* Ca2CuAuGa (Cm, #8): PBEsol calculated band gap Eg 0.00 eV
* Nb3Mo2Ru (P4/mmm, #123): r2SCAN calculated band gap Eg 0.00 eV
* BaMg2As2O8 (R-3), at 3 GPa: PBEsol calculated band gap Eg 3.64 eV
* TiCuAl3 (P3m1): HSE06 calculated band gap Eg 0.00 eV
* HfPtNiZn (F-43m, #216), under biaxial strain of +2% in the (111) plane, other dimensions fixed: HSE06 calculated band gap Eg 0.00 eV
* D019 Ti3In (P63/mmc): MS-PBEl calculated band gap Eg 0.00 eV
* Ga2AlP2Sb (P3m1): HSEsol calculated band gap Eg 0.47 eV
* Co3RhSi8 (P422): r2SCAN calculated band gap Eg 0.00 eV
* SrBiAsO6 (P312, #149), under biaxial strain of +1.2% in the (0001) plane: DSH calculated band gap Eg 4.59 eV
* CuRh3 (P4/mmm, #123), constrained to the IrRh3 lattice: LDA calculated band gap Eg 0.00 eV
* ScNaTe2 (P-421m, #113): HSE06 calculated band gap Eg 1.34 eV; vs measured: ScNaTe2 (R-3m): band gap 1.2 eV (powder, optical absorption)
* MgCdZnTe3 (Imm2): HSE06 calculated band gap Eg 2.13 eV
* TiAgAu (I4mm, #107), constrained to the TiPtAu lattice: r2SCAN calculated band gap Eg 0.00 eV
* ordered TiCd0.75Hg0.25 (I4/mmm, #139): PBEsol+SOC calculated band gap Eg 0.00 eV
* MgSiO3 (magnesium metasilicate) (R32, #155): HSEsol calculated band gap Eg 7.12 eV; vs measured: MgSiO3 (enstatite, Pbca): band gap 8.8 eV (300 K, normal-incidence specular reflectance)
* delafossite ScCuO2 (R-3m, #166): HSE06 calculated band gap Eg 3.63 eV; vs measured: optical gap 3.88 eV (3-layer polytype, powder, UV-vis absorption spectra)